BLYP gives PrPt [Pnma] an a-axis lattice constant of 7.633 Å, a cell parameter along the b axis of 4.693 Å and a unit-cell parameter c of 5.895 Å.
Experiment gives ZrN (Fm-3m) a C44 of 138 GPa (295 K, neutron scattering). DFT (PBE) predicts that rock-salt zirconium nitride [Fm-3m] has an elastic stiffness coefficient c33 of 530 GPa, an elastic stiffness coefficient c44 of 117 GPa and an elastic stiffness coefficient c66 of 117 GPa.
DFT (r2SCAN) gives silver gallium telluride (AgGaTe₂) [I-42d] (remark: without LO-TO splitting) a highest optical phonon frequency at Γ of 201 1/cm.
MS2 predicts that melilite-type Sr₂CdGe₂OS₆ has a V/N of 24.2 Å^3/atom.
When NiS (P63/mmc) is measured, the volume is 13.71 Å³/atom (300 K, diffraction). rVV10 gives α-nickel(II) sulfide [P6₃/mmc] a V/N of 14.1 Å^3/atom.
Experiment gives AlVTe2O8 (P21/c) a band gap of 2.9 eV (UV-vis diffuse reflectance). r2SCANh predicts that AlVTe₂O₈ [P2₁/c] (on the r2SCAN+rVV10 structure) has a calculated energy band gap of 3.71 eV.
When CoSi2 (Fm-3m) is measured, the volume is 12.87 Å³/atom (diffraction). DFT (r2SCAN) gives fluorite-type CoSi2 [Fm-3m] a V/N of 12.5 Å^3/atom.
In experiments on ZnF2 (P42/mnm), a = 4.703, c = 3.134 Å (296 K). revTPSS gives rutile zinc fluoride [P4₂/mnm] an a-axis lattice constant of 4.753 Å and a unit-cell parameter c of 3.146 Å.
Measurements on BaO (Fm-3m) find a = 5.52 Å (powder, X-ray diffraction). optB86b-vdW gives rock-salt barium oxide an a-axis lattice constant of 5.521 Å.
In the lab, GeP (C2/m) shows a band gap of 0.9 eV. PBE0 predicts that monoclinic germanium phosphide [C2/m] (remark: it relaxed far from the starting structure) has a calculated lowest direct bandgap of 2.77 eV.
DD-r2SCANH with spin-orbit coupling predicts that KBaB₅O₉ [P2₁/c] (on the r2SCAN structure) has a calculated lowest direct bandgap of 9.10 eV.
Experimentally, CdTe (F-43m) has a band gap of 1.44 eV (cubic, direct). r2SCAN with spin-orbit coupling, by independent particles and with the shift to HSE06's gap, where absorption reaches 1 per μm predicts that zinc-blende cadmium telluride [F-43m] (on the r2SCAN+rVV10 structure) has a calculated optical band gap of 1.38 eV.